First-principles data

cubic PbMg2 (space group Fm-3m), (110) slab, 14.7 Å thick film by r2SCAN meta-GGA → electron affinity 3.70 eV
L12 Fe3Al (space group Pm-3m), (111) slab, 6.2 Å thick film by r²SCAN+rVV10 (remark: doubtful) → spin polarisation near the Fermi level -57.55 %
orthorhombic ordered Si0.5Ge0.5 (space group Pmma) by r2SCAN meta-GGA → shear modulus (Hill average) 62.75 GPa, Young's modulus (Hill average) 150.9 GPa
InGaNAs (space group P3m1), (11-20) surface, 7.6 Å film by DFT-LDA → ionization energy 5.35 eV
monoclinic ordered Hf0.5Zr0.5GeO4 (space group C2), indium on the germanium site (site 1 of 2), 1/4 substitution by PET-OMat-S (machine-learned potential) → substitution energy 2.56 eV
hexagonal BN (space group P-6m2), 2D sheet, 1L nanosheet by PBE0@PBE → theoretical band gap 6.33 eV; vs lab value: BN (P-6m2): optical gap 6.1 eV (film, 1 layer, 10 K, deep-UV reflectance and photoluminescence)
Si3Ge2Sn (space group Imm2) by DFT-LDA (remark: doubtful: the gap is so narrow that the bands may be inverted) → mean electron effective mass 0.25 m_e
ReFe3 (space group P63/mmc), Ti substituting for Re, 25% Ti by DFT (PBE) → lattice constant a 5.082 Å, lattice constant c 4.088 Å, mean distance from the doped site to its 12 nearest neighbours 2.561 Å, change in volume per atom 0.941 %
orthorhombic Al2GaRu2Pt (space group Cmmm), (100) slab, 4.2 Å thick film by DFT-LDA (remark: doubtful) → density of states at the Fermi level 0.965 states/eV per atom
hexagonal ZrN (space group P6_3/mmc), oxygen on the nitrogen site, 1/18 substitution by DFT (PBE) → substitution energy -1.78 eV
3R-MoS2 (space group R3m), 2D sheet, 1L nanosheet by DFT (PBEsol) → electron affinity 4.39 eV; vs lab value: MoS2 (P63/mmc): electron affinity 4 eV
orthorhombic ordered Hf0.75Zr0.25O2 (space group Amm2), tantalum on the hafnium site (site 1 of 2), 1/6 substitution by vdW-DF-C09 → net spin moment of the cell 0.995 μB, largest spin moment on one atom 0.674 μB
monoclinic TiGe2O6 (space group C2), (001) slab, 17.3 Å thick film by RPBE (remark: doubtful: it includes the strain energy of another functional's geometry) → surface energy 0.76 J/m2
Zr2TaNbN4 (space group Pmm2), Hf substituting for Nb, 1 in 4 by r2SCAN meta-GGA → density of states within about 0.4 eV of the Fermi level 0.329 states/eV per atom
ZrTi2N3 (space group Immm), (001) surface, 13.9 Å film by PET-MAD-S 1.6 (machine-learned potential) → surface energy 3.14 J/m2
Mo3SeS2Te3, sheet by r2SCAN meta-GGA (remark: doubtful) → ionization energy 5.63 eV
monoclinic ordered ZnS0.6Se0.4 (space group Cm) by PBE+D3 (remark: doubtful: it includes the strain energy of another functional's geometry) → formation energy -0.80 eV/atom
ZrGeSi4N8 (space group C2/m), neutral Zr vacancy, 56-atom cell by DFT (PBEsol) → mean outward shift of the defect site's first shell of neighbours -0.051 Å, largest shift of a host atom 0.188 Å
rhombohedral KAsF6 (space group R-3), (11-20) slab, 11.1 Å thick film by r2SCAN meta-GGA → surface energy 0.12 J/m2
AlGa2NP2, (010) surface slab, ~7 Å thick, indexed on the ordered crystal's axes, outermost P replaced by Sb by PBE+D3(BJ) → electron affinity 3.62 eV
monoclinic ordered Sn0.25Ge0.25Si0.5O2 (space group Pm) by SevenNet-l3i5+D3(BJ) (machine-learned potential) → bulk modulus 244 GPa
tetragonal TaAlBa2O6 (space group P4/mmm), neutral oxygen monovacancy (next to 1 Al and 1 Ta), periodic cell with 40 atoms by DFT (PBE) (remark: doubtful: the moment doesn't fit the electron count, so bands are partly filled on this k-mesh) → net spin moment of the cell 1.111 μB, largest spin moment on one atom 0.061 μB
monoclinic In2Pd5AgAu2 (space group Pm) by DFT (PBEsol) → density of states within about 0.4 eV of the Fermi level 0.460 states/eV per atom, energy of mixing from AuAg3In and AuPd3In in the R3m structure -39.09 meV/atom
tetragonal RuTiO4 (space group P-42_1m), neutral titanium monovacancy, 24 atoms per supercell, pure elements as reference by AM05 (remark: doubtful: it includes the strain energy of another functional's geometry) → formation energy 9.30 eV